Task: estimate the MACE-MPA-0+D3(BJ) (machine-learned potential) result for CdI2-type magnesium iodide.
Answer: volume 34.0 Å³ per atom
As measured, MgI2 (P-3m1) has a volume of 34.18 Å³/atom (150 K, diffraction).

Task: estimate the r²SCAN result for SnHfGe2O8 (P2).
Answer: volume 10.6 Å³ per atom

Task: estimate the PET-OMAD-S (machine-learned potential) result for PbSiGe2 (#122).
Answer: volume 25.8 Å³ per atom

Q: What does GGA-PBE give for Cu3BrI2 (#44)?
A: The volume is 26.5 Å³ per atom.

Task: estimate the GGA-PBEsol result for Sr2BaNa3P3 (#38).
Answer: volume 25.6 Å³ per atom

Task: estimate the GGA-PBE result for Cd5MgO6 (#5).
Answer: volume 16.3 Å³ per atom

Task: estimate the r²SCAN result for zinc-blende gallium nitride (#216).
Answer: volume 11.4 Å³ per atom
In experiments on GaN (P63mc), the volume is 11.52 Å³/atom (diffraction).

Task: estimate the revPBE result for Hf2PbBaO6 (#123).
Answer: volume 14.9 Å³ per atom

Q: What does GGA-PBE give for SnAlCu6 (#25)?
A: The volume is 13.6 Å³ per atom.

Task: estimate the Stillinger-Weber (force field) result for Hg5S2Se2Te (Imm2).
Answer: volume 27.9 Å³ per atom

Q: What does MACE-MPA-0 (machine-learned potential) give for SnTiZn2O6 (#146)?
A: The volume is 11.4 Å³ per atom.

Task: estimate the GGA-PBEsol result for Ga2Cr3Nb3 (#155).
Answer: volume 14.3 Å³ per atom

Task: estimate the GGA-PBEsol result for minrecordite ZnCaC2O6.
Answer: volume 10.7 Å³ per atom

Q: What does MACE-MPA-0 (machine-learned potential) give for Mg4CoO5 (#71)?
A: The volume is 9.8 Å³ per atom.

Task: estimate the GGA-PBE result for Sn2GeSiC2N8 (#6).
Answer: volume 11.4 Å³ per atom

Task: estimate the r²SCAN result for ordered Mg0.5Zn0.5F2 (#109).
Answer: volume 11.2 Å³ per atom